| crystal | symmetry | case | method | remark | result | observed |
|---|---|---|---|---|---|---|
| GaGe2Sb | I-42d | neutral Sb_Ga defect, simulation box of 32 atoms | r2SCAN | - | average DOS within approximately ±0.4 eV of the Fermi level 0.270 states/eV per atom | - |
| Sc5As4S | Immm | - | PBEsol | - | ΔHf -1.5 eV atom⁻¹ | - |
| Ti6PtAu | Pm-3 | neutral Au vacancy, 32-atom cell, from the pure elements | AM05 | doubtful: it includes the strain energy of another functional's geometry | E_f 4.5 eV | - |
| In2B25P27 | R3m | far pair | HSE06 | - | theoretical largest energy gap near the Fermi level 1.585 eV; theoretical electronic gap between occupied and empty levels 1.585 eV; E_int of the pair (< 0 for attraction) -1.009 eV | - |
| Bi2STeI2 | Pm | - | LDA | - | theoretical minimum vertical band gap 1.468 eV | - |
| CaPdIn2 | Cmcm | - | MACE-MPA-0 (machine-learned potential) | - | ΔHf -0.6 eV atom⁻¹ | - |
| MoZrHfGe2 | Cmmm | - | r2SCAN | - | theoretical band gap Eg 0.0 eV | - |
| InGa2BP4 | R3m | - | HSE06 | - | theoretical largest energy gap near the Fermi level 0.880 eV; theoretical electronic gap between occupied and empty levels 0.880 eV | - |
| AgRh2Zr2 | P4/mbm | (100) slab, 7.5 Å thick layer | PBEsol | - | vacuum work function 3.7 eV | - |
| Ga3GdO6 | C2/m | - | ωB97X | - | total magnetic moment per atom 0.7 Bohr magnetons per atom | - |
| CuInTe2 | I-42d | Bi substituting for Te, 1 in 16 | DD-r2SCANH | - | theoretical largest energy gap near the Fermi level 0.272 eV; largest on-site spin moment 0.194 μ_B | undoped CuInTe2 (I-42d): band gap = 0.95 eV |
| TlNa4I5 | Immm | (100) slab, 9.1 Å thick layer | r2SCAN+rVV10 | - | surface energy γ 0.3 J m⁻² | - |
| Fe5CoGe6 | P2/m | - | r2SCAN | - | average DOS within approximately ±0.4 eV of the Fermi level 0.647 states/eV per atom; spin polarization around the Fermi energy -19.34 %; largest on-site spin moment 2.381 μ_B | - |
| GaPdY | Pnma | - | PBEsol | - | average DOS within approximately ±0.4 eV of the Fermi level 0.597 states/eV per atom | - |
| Al2Ag4Mg | R-3m | - | PET-OMat-S (machine-learned potential) | - | C44 19.68 GPa; Poisson's ratio (Hill) 0.329; longitudinal wave velocity of the polycrystalline aggregate 4.072 km/s; polycrystalline shear wave velocity 2.058 km/s; θD^el 260.7 K | - |
| Ru6YP4 | P-6m2 | neutral P_Ru defect (11-fold site), 33-atom simulation cell, with respect to the elemental phases | HSE06 | doubtful: it includes the strain energy of another functional's geometry | E_f 1.6 eV | - |
| Al4Cr | I4/m | (101) slab, 12.1 Å thick layer | HISS | doubtful: it includes the strain energy of another functional's geometry | surface energy γ 0.1 J m⁻² | - |
| Sn6Pt5Mg4 | Cm | - | PBEsol | - | average DOS within approximately ±0.4 eV of the Fermi level 0.401 states/eV per atom | - |
| ZrTiTe4 | P2/m | Ge substituting for Te (next to 1 Ti and 2 Zr), 1 in 16 | optPBE-vdW | - | average DOS within approximately ±0.4 eV of the Fermi level 0.464 states/eV per atom | - |
| W2SnS4Se2 | P1 | Te substituting for S (site 4 of 4), 1 in 16 | HSE06 | - | theoretical largest energy gap near the Fermi level 0.769 eV; theoretical electronic gap between occupied and empty levels 0.769 eV | - |
| MnCr2V | I4/mmm | - | r2SCAN | - | lattice parameter a 4.017 Å; unit-cell parameter c 11.38 Å | - |
| Sn2Co | I4/mcm | (100) slab, 9.4 Å thick layer | r2SCAN+rVV10 | - | surface energy γ 1.1 J m⁻² | - |
| MnAgAl2 | P4/mmm | (110) surface, 9.8 Å film | WC | doubtful | average DOS within approximately ±0.2 eV of the Fermi level 0.478 states/eV per atom; spin polarization around the Fermi energy -15.36 % | - |
| CuAl2-type FeGe2 | - | Sb_Ge defect, 1-in-16 replacement | r2SCAN+rVV10 | - | energy of substitution 0.5 eV | - |
| SnAg4 | I4/m | (110) slab, 4.6 Å thick layer | HSE06 | doubtful: it includes the strain energy of another functional's geometry | surface energy γ 0.9 J m⁻² | - |
| In4P2AsSb | P3m1 | (11-20) slab, 10.7 Å thick layer | vdW-DF2 | - | theoretical band gap Eg 0.6 eV | - |
| Ti2Ni | Fd-3m | Bi substituting for Ti (14-fold site), 1 in 16 | optPBE-vdW | - | energy of substitution 0.3 eV | - |
| Sn3Pd2Ca3 | C2/m | (010) slab, 9.2 Å thick layer | HSE12s | - | average DOS within approximately ±0.2 eV of the Fermi level 0.426 states/eV per atom | - |
| Al3Mn4Ta | P4/mmm | (110) slab, 8.5 Å thick layer | HSE06 | - | total magnetic moment per atom 1.7 Bohr magnetons per atom | - |
| InGaS2 | P63mc | neutral In-on-Ga antisite, 32-atom cell, from the pure elements | r2SCAN | doubtful: it includes the strain energy of another functional's geometry | E_f 0.1 eV | - |
| Ni2GeSi | Pmc21 | (010) slab, 5.6 Å thick layer | LDA | - | vacuum work function 4.4 eV | - |
| Ca4Sb2N | - | (100) film, about 10 Å thick (on the ordered crystal's own axes), with Ba for the outermost Ca | PBEsol | - | vacuum work function 3.7 eV | - |